Ti5Ge4 (100) surface (Pnma), outermost layer Ge, subsurface 2 Ti and 2 Ti by DFT-r2SCAN => surface relaxation Δz of the outer Ge atoms (relative to the slab center, outward positive) 0.08 Å
MgVO3 (Cmcm) by r²SCAN+U => mean atomic volume 13.9 Å^3/atom [experiment: MgVO3 (Cmmm): volume 13.88 Å³/atom (diffraction)]
Ag2HgGeTeS3 (110) surface (Cm), outermost layer a half layer of Hg, subsurface S, from the bulk band edges by DFT-HSE06 => ionization potential 5.64 eV
Sc2Pt (101) surface (Pnma), outermost layer Pt, subsurface Sc by DFT-r2SCAN => specific surface energy 1.48 J/m^2